{"formula": "Rh4AgLi", "sg": "Pmmm", "case": "+3.6% shear strain between [010] and [001]", "xc": "PBEsol", "average DOS within approximately ±0.2 eV of the Fermi level [states/eV per atom]": 1.177, "strain energy [meV/atom]": 5.626, "σ_shear [GPa]": 3.663}
{"formula": "Co2Mo", "sg": "Immm, orthorhombic", "case": "biaxially strained by +3% in the (001) plane, cell otherwise fixed", "xc": "BLYP", "average DOS within approximately ±0.2 eV of the Fermi level [states/eV per atom]": 1.439, "average Fermi velocity [10⁵ m/s]": 2.592, "spin polarization ratio near the Fermi energy [%]": -44.32, "largest single-site spin moment (m_max) [μB]": 0.787}
{"formula": "PdNiTi4", "sg": "Cmmm, orthorhombic", "case": "in the Ti4PdAu lattice", "xc": "r2SCAN", "average DOS within approximately ±0.2 eV of the Fermi level [states/eV per atom]": 0.856}
{"formula": "ZnSiN2", "sg": "I-42d, tetragonal", "case": "biaxially strained by +2.4% in the (001) plane, cell otherwise fixed", "xc": "PET-OMAD-S (machine-learned potential)", "strain energy [meV/atom]": 15.62, "average in-plane stress (σxx + σyy)/2 (tensile > 0) [GPa]": 9.684}
{"formula": "PdPtTe3Se", "sg": "Cm, monoclinic", "xc": "rVV10", "cell volume per atom [A^3/atom]": 25.0}
{"formula": "V2ZnO6", "sg": "Amm2, orthorhombic", "case": "+2% (001) biaxial strain", "xc": "DD-r²SCANH", "theoretical electronic band gap [eV]": 4.63, "lab value": "unstrained V2ZnO6 (C2/m): band gap = 2.09 eV (powder, diffuse reflectance)"}
{"formula": "SrHOI", "sg": "P63mc, hexagonal", "xc": "PBEsol", "cell volume per atom [A^3/atom]": 21.9}
{"formula": "Sn3PbSi2", "sg": "Imm2", "case": "+1.2% biaxial strain in the (100) plane", "xc": "HSE06", "theoretical electronic band gap [eV]": 0.00}
{"formula": "SnCdSTe", "sg": "Cm, monoclinic", "xc": "HSE06", "harmonic average of the effective mass of holes over crystal directions [m0]": 0.869}
{"formula": "Cd2SeS", "sg": "Cmmm, orthorhombic", "xc": "r2SCAN", "mean bond length at the Se site for 4-fold coordination [Å]": 2.655}
{"formula": "K3FrBr4", "sg": "Cmmm, orthorhombic", "xc": "r²SCAN+D3(BJ)+SOC", "remark": "doubtful", "harmonic average of the effective mass of holes over crystal directions [m0]": 1.311}
{"formula": "Mo2Ge3", "sg": "I4/mmm, tetragonal", "xc": "PET-OMat-S (machine-learned potential)", "elastic stiffness c44 [GPa]": 17.45, "Poisson's ratio νH in the Hill approximation": 0.368, "longitudinal sound speed in the polycrystalline material [km/s]": 5.026, "transverse acoustic velocity vT in polycrystalline form [km/s]": 2.296, "Debye temperature from elastic wave velocities [K]": 309.7}
{"formula": "LaN2", "sg": "C2/c, monoclinic", "xc": "r²SCAN+SOC", "average DOS within approximately ±0.2 eV of the Fermi level [states/eV per atom]": 0.498}
{"formula": "GaSc4N5", "sg": "I4/m, tetragonal", "xc": "HISS+SOC", "remark": "doubtful", "electron effective mass m* [m0]": 0.35}
{"formula": "ZnBaBO3F", "sg": "P-6, hexagonal", "case": "biaxially strained by +3% in the (11-20) plane, cell otherwise fixed", "xc": "rev-vdW-DF2", "theoretical electronic band gap [eV]": 3.40, "lab value": "unstrained ZnBaBO3F (P-6): optical gap = 5.56 eV (UV cut-off)"}
{"formula": "Mg2SrN2", "sg": "P-3m1, trigonal", "case": "+1% (0001) biaxial strain", "xc": "r2SCAN", "lowest optical phonon frequency at Γ (imaginary shown as negative) [cm^-1]": 139.5, "orientation-averaged phonon thermal conductivity at 300 K [W/m·K]": 10.14, "phonon thermal conductivity κph in the plane normal to c at 300 K [W/m·K]": 11.12, "c-axis lattice thermal conductivity at 300 K [W/m·K]": 8.192, "orientation-averaged phonon thermal conductivity at 300 K for isotopically pure material [W/m·K]": 10.30}
{"formula": "RhNiCu2", "sg": "Pmm2", "xc": "PBEsol+DMFT", "theoretical electronic band gap [eV]": 0.00}
{"formula": "K4TeSe", "sg": "P4/mmm, tetragonal", "xc": "r2SCAN", "electron effective mass m* [m0]": 0.33}
{"formula": "Ga7P4As3", "sg": "R3m", "xc": "MS2", "theoretical electronic band gap [eV]": 1.55}
{"formula": "AlNiRuTi", "sg": "F-43m, cubic", "xc": "PET-OMat-S (machine-learned potential)", "cell volume per atom [A^3/atom]": 13.5}
{"formula": "Al4Te3SeAt4", "sg": "P1, triclinic", "xc": "HSE06+D3", "cell volume per atom [A^3/atom]": 38.6}
{"formula": "BaAsSi", "sg": "P-6m2, hexagonal", "xc": "SCAN", "formation energy from the elements [eV atom⁻¹]": -0.56}
{"formula": "V2Sr2BaO8", "sg": "R3m, rhombohedral", "xc": "revTPSS", "cell volume per atom [A^3/atom]": 14.9}
{"formula": "MoGeP", "sg": "P4/nmm, tetragonal", "xc": "PBEsol", "average DOS within approximately ±0.2 eV of the Fermi level [states/eV per atom]": 0.748}